First-principles data

Experimentally, AlH3 (Pnnm) has a volume of 9.52 Å³/atom (293 K, diffraction). DFT (r2SCAN) gives α-alane (AlH$_{3}$) an atomic volume of 8.3 Å³/atom.